{"formula": "tetragonal Nb2CN", "sg": "P4/nmm", "xc": "PBEsol", "calculated band gap [eV]": 0.00}
{"formula": "tetragonal GaBIn2P4", "sg": "P-4m2", "case": "(1+1) SL", "xc": "MS2", "hole mass (harmonic mean over directions) [m_e]": 0.230}
{"formula": "platinum(IV) selenide", "case": "nanosheet, two monolayers in the same orientation, selenium above platinum", "xc": "PBE+D3(BJ)", "binding energy of the two layers [J/m²]": 0.445}
{"formula": "chalcopyrite ZnSnAs2", "sg": "I-42d", "xc": "r²SCAN", "volume [Å³ per atom]": 25.3, "expt.": "volume = 25.04 Å³/atom (diffraction)"}
{"formula": "H2Cd2O2BrCl", "sg": "P3m1", "case": "1 + 1 superlattice", "xc": "SevenNet-l3i5 (machine-learned potential)", "shear modulus (Hill average) [GPa]": 7.32, "Young's modulus (Hill average) [GPa]": 20.42, "highest zone-centre vibration of the computed cell [cm⁻¹]": 3646}
{"formula": "WSSe", "case": "nanosheet, two monolayers stacked with a 180° twist, selenium above tungsten", "xc": "LDA+SOC", "calculated band gap [eV]": 0.81}
{"formula": "MnP-type PdSi", "sg": "Pnma", "xc": "rVV10", "density of states within about 0.4 eV of the Fermi level [states/eV per atom]": 0.267}
{"formula": "cubic HfMgZn4", "sg": "F-43m", "case": "(1+1) SL", "xc": "vdW-DF2", "calculated band gap [eV]": 0.00}